First-principles data

crystal; space group; system; theory; remark; result; expt.
cubic CdSiF₆; No. 225; -; r2SCAN; -; formation energy from the elements -3.06 eV/atom; -
hexagonal Ba₂TaMoO₆; No. 194; non-spin-polarized; r2SCAN; -; formation energy from the elements -2.90 eV/atom; -
orthorhombic PbLuCuS₃; No. 63; -; r2SCAN+rVV10, under hydrostatic pressure; -; bulk modulus under hydrostatic pressure 68 GPa; -
hexagonal FeCo; No. 194; -; PBE; -; "maximum on-site magnetic moment 2.48 Bohr magnetons; magnetisation μ0M 2.10 T; absolute value of the spin polarization at EF 73 %; E(lowest non-FM order) − E(FM) 49 meV per magnetic atom"; "FeCo (Pm-3m): ordered moment 2.8 μB (for Fe, ordered alloy, approximate, neutron diffraction and magnetization); FeCo (phase not stated): saturation magnetisation 2.4 T (approximate value, 50% Co)"
SmAu2Ge2; I4/mmm; -; r2SCAN, from the Fermi surface; -; mean plasma frequency 5.19 eV; -
rock-salt BaSe; Fm-3m; start: HSE06; G0W0@HSE06; -; "lowest direct HSE06+G0W0 bandgap 4.03 eV; minimum direct gap minus fundamental gap (G0W0 on HSE06) 0.24 eV"; smallest direct gap 3.66 eV (NaCl structure, 2 K, at X)
LiZnGe; P-6m2; -; PBE; -; cell volume per atom 16.6 Å³ per atom; volume 16.49 Å³/atom (diffraction)
trigonal Ni₂Ga₂S₅; No. 164; -; r2SCAN; -; formation energy from the elements -0.68 eV/atom; -
Cs2Se2; Pbam; gap: HSE06, wavelength: 480, thickness: 500; r2SCAN+rVV10 with independent particles and HSE06's gap, where absorption reaches 1 per μm; by direct transitions alone, 0.40 eV above the indirect gap; photon energy at α = 1 × 10⁴ cm⁻¹ 2.66 eV; -
Fe2CoP; I-4; -; r2SCAN; -; cell volume per atom 11.2 Å³ per atom; -
tetragonal PrFe₂Si₂; No. 139; -; PBE; -; cell volume per atom 16.0 Å³ per atom; volume 16.21 Å³/atom (diffraction)
orthorhombic Th₃Mn₂Co₃Al; No. 38; -; r2SCAN; -; "calculated density 9.89 g cm⁻³; cohesive energy per atom 4.90 eV/atom; DOS at the Fermi level 0.64 per eV per atom"; -